Simulation summary

Task: estimate the r²SCAN result for monoclinic Bi₂SO₅ (Cm) (pressure: 5 GPa).
Answer: average volume per atom 13.2 A^3/atom

Task: estimate the r²SCAN result for tetragonal Zr₄N₅ (I4/m) ((001) in-plane biaxial strain of +1.6%).
Answer: average volume per atom 13.3 A^3/atom

Task: estimate the GGA-PBEsol result for triclinic BaAg₂SiS₃Se (P1).
Answer: average volume per atom 23.1 A^3/atom

Task: estimate the SevenNet-0 (machine-learned potential) result for tetragonal ZnCu₂Al₃ (P4/mmm) (remark: doubtful: it relaxed to a cell whose proportions differ from the given one's by over 8%).
Answer: average volume per atom 14.3 A^3/atom

Task: estimate the r2SCAN+rVV10 result for tetragonal PbS (I4/mmm).
Answer: average volume per atom 26.3 A^3/atom
When PbS (Fm-3m) is measured, the volume is 25.86 Å³/atom (120 K, diffraction).

Task: estimate the HSE result for ScO2 (C2/m) (-2.4% biaxial strain in the (001) plane).
Answer: average volume per atom 10.2 A^3/atom

Task: estimate the MACE-MPA-0 (machine-learned potential) result for trigonal SrCd₅P₄ (P-3m1).
Answer: average volume per atom 23.4 A^3/atom

Task: estimate the r²SCAN result for trigonal Pb₅CdSeTe₅ (P3m1).
Answer: average volume per atom 32.8 A^3/atom

Q: What does GGA-PBEsol give for trigonal Cd₂PbS₃ (P-3m1)?
A: The average volume per atom is 21.4 A^3/atom.

Q: What does HSE give for orthorhombic Al₄Si₂SeS (Aem2)?
A: The average volume per atom is 22.5 A^3/atom.

Q: What does SevenNet-l3i5 (machine-learned potential) give for CdHg2ZnTe4 (I-4)?
A: The average volume per atom is 34.8 A^3/atom.

Q: What does GGA-PBEsol give for AgCu2In5 (Cm)?
A: The average volume per atom is 19.9 A^3/atom.